Simulation summary

According to r2SCAN meta-GGA, the (0001) surface of Hf3Hg2N2 [R-3m] has a work function φ of 4.52 eV. At the r2SCAN meta-GGA level, the (100) surface of γ-dinickel orthosilicate shows an ionization potential of 6.48 eV. According to B3LYP, AgCu15InB15S32 [P-4] has a total magnetic moment per atom of 0.00 μ_B/atom. According to r2SCAN+rVV10, the (100) surface of Sr3BSbN2 [P212121] has a γ<sub>surf</sub> of 0.71 J/m^2. According to r2SCAN+rVV10, the (001) surface of La2O2Te [I4/mmm] (another cut) (remark: may be polar) has a γ<sub>surf</sub> of 1.78 J/m^2. At the G0W0 with spin-orbit coupling level, ZnBeO2 [Pca21] shows a computed band gap of 5.56 eV. According to HSE06 hybrid DFT, Ag5Hg2In5(SO4)12 [P2/m] has a computed band gap of 3.19 eV. At the r2SCAN meta-GGA level, monoclinic intermetallic Ta<sub>3</sub>Ru<sub>8</sub>Sn<sub>5</sub> [C2/m, monoclinic] shows an E<sub>f</sub> of -0.27 eV per atom. According to r2SCAN meta-GGA, cubic intermetallic Ba<sub>3</sub>Ru<sub>4</sub>Sn<sub>13</sub> [Pm-3n, cubic] has an E<sub>f</sub> of -0.30 eV per atom. At the r2SCAN meta-GGA level, Rb2Mg7Mo12O32 [P-3m1] shows a total magnetic moment per atom of 0.00 μ_B/atom. At the r2SCAN meta-GGA level, the (301) surface of W2Tc3 [P42/mnm] shows a γ<sub>surf</sub> of 3.26 J/m^2. At the r2SCAN meta-GGA level, Ba2CrS4 [I4/mmm] shows a mean atomic volume of 24.9 Å3/atom. At the HSE06 hybrid DFT level, Dy2Sn2O7 [Fd-3m] (remark: 4f levels left out) shows a computed band gap of 4.54 eV. According to r2SCAN meta-GGA, the (11-20) surface of Ir3CuGa6 [P3m1] has a work function φ of 4.85 eV. At the r2SCAN meta-GGA level, the (010) surface of orthorhombic VNd<sub>7</sub>O<sub>4</sub>Se<sub>8</sub> [Pbam, orthorhombic] (remark: on (010), C next to Nd, H to O) shows a ΔE‡_diss(CH<sub>4</sub>*, r²SCAN) of 1.35 eV, a r2SCAN activation energy for CH<sub>4</sub> dissociation from the gas phase of 1.08 eV, a dissociative chemisorption energy of CH<sub>4</sub> with fragments on neighbouring sites at the r²SCAN level of 1.06 eV and a CH<sub>4</sub> dissociation TS energy (r2SCAN) of 1.08 eV. According to GGA-PBEsol, cubic strontium dinitrate [Pa-3, cubic] has a mean atomic volume of 12.9 Å3/atom. Experiment gives Sr(NO3)2 (Pa-3) a volume of 13.23 Å³/atom (diffraction). At the r2SCAN meta-GGA level, orthorhombic intermetallic Ti<sub>3</sub>Mo<sub>2</sub>Tc<sub>2</sub> [Cmcm, orthorhombic] shows a modulus of rigidity of 59 GPa and an elastic modulus (E) of 163 GPa. According to r2SCAN+rVV10, rhombohedral barium lanthanum nitride (Ba<sub>2</sub>LaN<sub>2</sub>) [R-3m, rhombohedral] has an E<sub>f</sub> of -1.00 eV per atom. At the derived from HSE06, and from the study of self-trapping (r2SCAN, with the carrier's self-interaction removed), with any spin-orbit correction level, K2PaTaO6 [Fm-3m] shows a computed band gap (including any spin-orbit correction) minus the self-trapped electron level depth of 2.92 eV. At the HSEsol level, zinc-blende cadmium(II) selenide shows a computed direct band gap of 1.41 eV, a density of 5.68 g cm⁻³ and a decomposition energy ΔE<sub>d</sub> (compound minus competing phases) of -395 meV/atom. In experiments on it, the band gap is 1.7 eV (sphalerite, 300 K, direct) and the density is 5.66 g/cm³ (zinc blende). According to r2SCAN meta-GGA, Mg4Zn7Al10 [P-3] has a total magnetic moment per atom of 0.00 μ_B/atom. According to GGA-PBEsol, tetragonal palladium selenide (Pd<sub>6</sub>Se) [P4/mmm, tetragonal] has a computed band gap of 0.00 eV. According to HSE06 hybrid DFT, Cd5Zn(SH)S5Cl [Pmn21] has a computed direct band gap of 2.47 eV and a computed band gap in the presence of spin-orbit coupling of 2.46 eV. According to r2SCAN meta-GGA, orthorhombic intermetallic HfFeCo [Imma, orthorhombic] has a total magnetic moment per atom of 0.97 μ_B/atom. According to HSE06 hybrid DFT, rhombohedral Sn<sub>4</sub>TeS<sub>3</sub> [R3, rhombohedral] has a computed direct band gap of 1.08 eV. According to r2SCAN+rVV10, the (010) surface of orthorhombic Cd<sub>5</sub>S<sub>5</sub>H<sub>2</sub>BrCl [Pmn2<sub>1</sub>, orthorhombic] (remark: edges about 2.0 eV higher on a face of like energy) has a semilocal IP of 7.73 eV and an EA (semi-local DFT) of 6.09 eV. According to HSE06 hybrid DFT, monoclinic Ac<sub>2</sub>Te<sub>3</sub>O<sub>12</sub> [C2/c, monoclinic] has a computed band gap of 4.19 eV. According to r2SCAN+rVV10, trigonal CuY<sub>9</sub>Cs<sub>5</sub>As<sub>3</sub>Se<sub>12</sub> [P321, trigonal] has a total magnetic moment per atom of 0.00 μ_B/atom. At the r2SCAN meta-GGA level, tetragonal lithium molybdenum oxide (LiMo<sub>2</sub>O<sub>6</sub>) [P4<sub>2</sub>/mnm, tetragonal] shows a density of 4.93 g cm⁻³, a decomposition energy ΔE<sub>d</sub> (compound minus competing phases) of 70 meV/atom, a cohesive energy per atom of 5.44 eV per atom and an electronic DOS g(E<sub>F</sub>) of 0.27 per eV per atom. According to r2SCANh, triclinic Zn<sub>8</sub>RhGe<sub>6</sub>TaO<sub>24</sub> [P-1, triclinic] has a total magnetic moment per atom of 0.00 μ_B/atom. According to HSE06 hybrid DFT, trigonal Ge<sub>2</sub>NbF<sub>9</sub> [P-3c1, trigonal] has a computed band gap of 4.39 eV. According to r2SCAN meta-GGA, Ba2MnO4 [Pnma] has a mean atomic volume of 16.6 Å3/atom.